{"compound": "monoclinic GeO₂ (100)", "space_group": "C2/m", "system": "t_film = 13.7 Å", "method": "HISS", "remark": "doubtful: it includes the strain energy of another functional's geometry", "surface formation energy [J/m²]": 0.86}
{"compound": "cubic InNiSb", "space_group": "F4̄3m", "method": "PBEsol+DMFT", "largest screened d-shell local moment in the paramagnetic phase [μ_B]": 0.059, "max. d-shell μ_inst [μ_B]": 0.953, "ratio of the quasiparticle effective mass to the band mass": 1.168}
{"compound": "tetragonal Rh₈Sn", "space_group": "I4/mmm", "method": "PET-OMat-S (machine-learned potential)", "G_VRH [GPa]": 97.72, "E_Hill [GPa]": 255.6, "elastic constant C11 [GPa]": 369.9, "elastic constant C12 [GPa]": 129.2, "elastic constant C13 [GPa]": 167.5, "elastic constant C33 [GPa]": 325.3}
{"compound": "monoclinic TaWReS₆", "space_group": "Cm", "system": "freestanding sheet, thickness of 2 layers", "method": "vdW-DF2", "ionization energy [eV]": 5.72}
{"compound": "hexagonal Y₂Ni₃Cu", "space_group": "P6₃/mmc", "method": "HSE06 hybrid DFT", "calculated energy gap [eV]": 0.00}
{"compound": "ScIn2Ga4AlAs8", "space_group": "Pm", "method": "r2SCAN meta-GGA", "average volume per atom [Å³/atom]": 24.9}
{"compound": "Mg3Pd4Al2", "space_group": "P-3m1", "method": "HSE03", "calculated energy gap [eV]": 0.00}
{"compound": "Mg7Sb", "space_group": "P-6m2", "system": "neutral Mg vacancy (site 3 of 3), 48-atom cell", "method": "r2SCAN meta-GGA", "remark": "doubtful", "density of states within about 0.4 eV of the Fermi energy [states/eV per atom]": 0.393}
{"compound": "rhombohedral Ti₂Ru₃Sb₂", "space_group": "R3m", "system": "As on the Sb site (11-fold site), 1/14 substitution", "method": "r2SCAN meta-GGA", "substitution energy [eV]": 0.17}
{"compound": "orthorhombic HfZr₃Ti₄Ge₄", "space_group": "Amm2", "method": "SG4", "remark": "doubtful: it includes the strain energy of another functional's geometry", "formation enthalpy [eV atom⁻¹]": -0.82}
{"compound": "orthorhombic Lu₂ZrO₅ (001)", "space_group": "Cmcm", "system": "t_film = 16.1 Å", "method": "GGA-PBEsol", "surface formation energy [J/m²]": 1.43}
{"compound": "orthorhombic LaFe₂PN (100)", "space_group": "Cmcm", "system": "t_film = 7.5 Å", "method": "PBEsol+DMFT", "largest screened d-shell local moment in the paramagnetic phase [μ_B]": 1.043, "max. d-shell μ_inst [μ_B]": 2.039, "ratio of the quasiparticle effective mass to the band mass": 2.044}
{"compound": "trigonal Hf₂SnS₄Se₂", "space_group": "P3m1", "system": "As on the S site (site 4 of 4), 1/16 substitution", "method": "HSE06+D3(BJ)", "remark": "doubtful: a missing or small moment may come from starting with too little spin, or none", "calculated width of the largest electronic gap close to E_F [eV]": 0.729, "calculated highest occupied to lowest unoccupied eigenvalue gap [eV]": 0.000, "net magnetic moment of the simulation cell (spin only) [μ_B]": 0.000, "maximum atom-resolved spin moment [μ_B]": 0.000}
{"compound": "cubic PbSiO₃", "space_group": "Pm3̄m", "method": "vdW-DF3-opt2", "G_VRH [GPa]": 126.3, "E_Hill [GPa]": 315.9, "elastic constant C11 [GPa]": 292.0, "elastic constant C12 [GPa]": 171.2, "elastic constant C44 [GPa]": 205.8, "ν (Hill average)": 0.251, "experimental value": "PbSiO3 (amorphous): Young's modulus = 44.08 GPa"}
{"compound": "cubic Laves phase PuIr₂", "system": "La on the Pu site, 1/8 substitution", "method": "GGA-PBEsol", "density of states within about 0.4 eV of the Fermi energy [states/eV per atom]": 1.980, "spin polarization near the Fermi level [%]": 69.64, "net magnetic moment of the simulation cell (spin only) [μ_B]": 33.4, "maximum atom-resolved spin moment [μ_B]": 4.738}
{"compound": "HgSe", "space_group": "Cmc21", "method": "r2SCAN meta-GGA", "bulk modulus K [GPa]": 50, "experimental value": "HgSe (zinc blende, F-43m): bulk modulus = 51.6 GPa (high-pressure elastic constant measurement)"}
{"compound": "MoCoGe", "system": "film with its surfaces parallel to the (001) planes, thickness ≈ 14 Å, indices referred to the ordered cell, Zr substituted for the outermost Mo", "method": "GGA-PBEsol", "density of states within about 0.2 eV of the Fermi energy [states/eV per atom]": 1.042, "spin polarization near the Fermi level [%]": 2.84, "maximum atom-resolved spin moment [μ_B]": 0.248}
{"compound": "orthorhombic Sn₂GeSiO₈ (010)", "space_group": "Imm2", "system": "t_film = 9.7 Å", "method": "WC", "ionization energy [eV]": 7.03}
{"compound": "Ca2Pb3As3O12Cl", "space_group": "P63/m", "method": "GGA-PBEsol", "elastic constant C44 [GPa]": 28.45, "ν (Hill average)": 0.303, "polycrystalline longitudinal sound velocity [km/s]": 4.149, "transverse sound velocity v_t of the polycrystalline aggregate [km/s]": 2.204, "Θ_D (elastic) [K]": 296.1}
{"compound": "orthorhombic Fe₂Pd₇", "space_group": "Fmmm", "system": "neutral vacancy on the Pd sublattice (next to 4 Fe and 8 Pd), 27-atom host supercell", "method": "PBEsol+DMFT", "largest screened d-shell local moment in the paramagnetic phase [μ_B]": 2.991, "max. d-shell μ_inst [μ_B]": 3.100}
{"compound": "Fe5CoPt4", "space_group": "Pmmm", "method": "PET-OMat-S (machine-learned potential)", "remark": "without LO-TO splitting", "top zone-centre optical mode [1/cm]": 260}
{"compound": "Ti3GaN", "space_group": "P4/mbm", "method": "GGA-PBEsol", "density of states within about 0.2 eV of the Fermi energy [states/eV per atom]": 0.775}
{"compound": "rhombohedral Yb₃Pt₄", "space_group": "R3̄", "system": "Au on the Pt site (site 1 of 3), 1/16 substitution", "method": "SCAN+rVV10", "remark": "doubtful: it includes the strain energy of another functional's geometry", "substitution energy [eV]": -0.13}
{"compound": "rhombohedral Ag₂CuAl₂ (101̄1)", "space_group": "R3̄m", "system": "t_film = 7.4 Å", "method": "r2SCAN meta-GGA", "mean nearest-neighbor separation [Å]": 2.525, "height difference between the highest and lowest nuclei in the film [Å]": 6.425, "minimum interatomic distance [Å]": 2.447}
{"compound": "HfIr6Si4", "space_group": "P-6m2", "method": "HSEsol", "density of states within about 0.4 eV of the Fermi energy [states/eV per atom]": 0.280}
{"compound": "ZrZn3", "space_group": "P63/mmc", "system": "W substituting for Zr, 1 in 6", "method": "GGA-PBEsol", "substitution energy [eV]": 2.41}
{"compound": "monoclinic BaTi₂AlO₆", "space_group": "Cm", "system": "neutral H interstitial, 30-atom host supercell, chemical potentials taken from the elemental phases", "method": "GGA-PBEsol", "E_f [eV]": 0.63}
{"compound": "cubic CmPd₃ (111)", "space_group": "Pm3̄m", "system": "t_film = 4.7 Å", "method": "r2SCAN meta-GGA", "remark": "not the ground state", "workfunction [eV]": 3.88}
{"compound": "monoclinic Sc₄H₁₁F", "space_group": "Cm", "system": "neutral O interstitial, 32-atom host supercell, chemical potentials taken from the elemental phases", "method": "DFT-LDA", "remark": "doubtful: it includes the strain energy of another functional's geometry", "E_f [eV]": -3.94}
{"compound": "monoclinic Sr₂CuP₂O₈ (001)", "space_group": "C2/m", "system": "t_film = 12.6 Å", "method": "PBEsol+DMFT", "remark": "not the ground state", "largest screened d-shell local moment in the paramagnetic phase [μ_B]": 0.856, "max. d-shell μ_inst [μ_B]": 0.937}
{"compound": "MgSc2TaN4", "space_group": "P2/m", "method": "optB86b-vdW", "density of states within about 0.4 eV of the Fermi energy [states/eV per atom]": 0.158}
{"compound": "orthorhombic TaW₃S₆Se₂", "space_group": "Pmm2", "system": "Br on the Se site, 1/4 substitution", "method": "r2SCAN+D3(BJ)", "density of states within about 0.4 eV of the Fermi energy [states/eV per atom]": 0.154}